{"formula": "hexagonal molybdenum monophosphide", "xc": "BLYP", "volume [Å3/atom]": 15, "measured": "volume = 14.35 Å³/atom (diffraction)"}
{"formula": "CrSeO5", "sg": "P4/n", "xc": "PBE+U", "volume [Å3/atom]": 12}
{"formula": "BaSrMg4", "sg": "P63mc", "xc": "PBEsol", "volume [Å3/atom]": 31}
{"formula": "SiO2", "sg": "P6222", "case": "-1.2% biaxial strain in the (10-10) plane", "xc": "PBEsol", "volume [Å3/atom]": 14, "measured": "unstrained SiO2 (P6222): volume = 13.23 Å³/atom (diffraction)"}
{"formula": "ordered Mg0.6Zn0.4O", "sg": "R-3m, #166", "case": "-4.5% biaxial strain in the (0001) plane", "xc": "PBE", "volume [Å3/atom]": 9}
{"formula": "rock-salt palladium monocarbide", "xc": "CHGNet 0.3.0 (machine-learned potential)", "volume [Å3/atom]": 11}
{"formula": "B1 silver monobromide", "case": "-1% biaxial strain in the (111) plane", "xc": "PET-MAD-S 1.6+D3(BJ) (machine-learned potential)", "volume [Å3/atom]": 24, "measured": "unstrained AgBr (Fm-3m): volume = 24.04 Å³/atom (diffraction)"}
{"formula": "InGaTe2", "sg": "R3m", "xc": "PBE+D3(BJ)", "volume [Å3/atom]": 32}
{"formula": "pseudobrookite iron(III) titanate", "case": "+1.5% biaxial strain in the (100) plane", "xc": "PBEsol", "volume [Å3/atom]": 11, "measured": "unstrained Fe2TiO5 (Cmcm): volume = 11.32 Å³/atom (diffraction)"}
{"formula": "intermetallic AuCu3Sn4", "sg": "P-6m2, #187", "xc": "PBEsol", "volume [Å3/atom]": 19}
{"formula": "HgBr (mercury monobromide)", "sg": "P6_3mc, #186", "xc": "rev-vdW-DF2", "volume [Å3/atom]": 32, "measured": "HgBr (I4/mmm): volume = 30.00 Å³/atom (diffraction)"}
{"formula": "hafnium niobium tungsten nitride (HfNb2WN2)", "sg": "P4mm, #99", "xc": "PET-OMat-S (machine-learned potential)", "volume [Å3/atom]": 14}
{"formula": "ordered AlP0.5As0.5", "sg": "P-4m2, #115", "xc": "PBE+D4", "volume [Å3/atom]": 21}
{"formula": "cobalt palladium indium antimonide (Co3Pd3In2Sb2)", "sg": "Pmm2, #25", "xc": "PBEsol", "volume [Å3/atom]": 17}
{"formula": "cubic lanthanum titanium trioxide", "case": "at 4 GPa", "xc": "SevenNet-l3i5 (machine-learned potential)", "volume [Å3/atom]": 12, "measured": "LaTiO3 (Pm-3m) at ambient pressure: volume = 12.05 Å³/atom (diffraction)"}
{"formula": "Zn4ZrSb2As2", "sg": "P4/mmm, #123", "xc": "r2SCAN", "volume [Å3/atom]": 23}
{"formula": "PdRuNi2Ge2Si2", "sg": "Pm", "case": "at 5 GPa", "xc": "PBE", "volume [Å3/atom]": 14}
{"formula": "ZrSnHf2Si2O12", "sg": "C2", "case": "-2% uniaxial strain along [010]", "xc": "LDA", "volume [Å3/atom]": 20}
{"formula": "HfSiO4 (hafnium(IV) silicate)", "sg": "P2, #3", "xc": "PBEsol", "volume [Å3/atom]": 17, "measured": "HfSiO4 (I41/amd): volume = 10.73 Å³/atom (diffraction)"}
{"formula": "hafnium platinum sulfide (HfPtS4)", "sg": "P2/m, #10", "case": "+1.5% biaxial strain in the (100) plane", "xc": "r2SCAN+D3(BJ)", "volume [Å3/atom]": 21}
{"formula": "Sn3MoSe4Te4", "sg": "P3m1, #156", "xc": "rev-vdW-DF2", "volume [Å3/atom]": 27}
{"formula": "TaW3", "sg": "Fm-3m", "xc": "PBE", "volume [Å3/atom]": 17}
{"formula": "lutetium titanium oxide (Lu4Ti3O12)", "sg": "R-3, #148", "case": "at 16 GPa", "xc": "r2SCAN", "volume [Å3/atom]": 10}
{"formula": "Pb4SnTe5", "sg": "I4/mmm", "xc": "PBEsol", "volume [Å3/atom]": 33}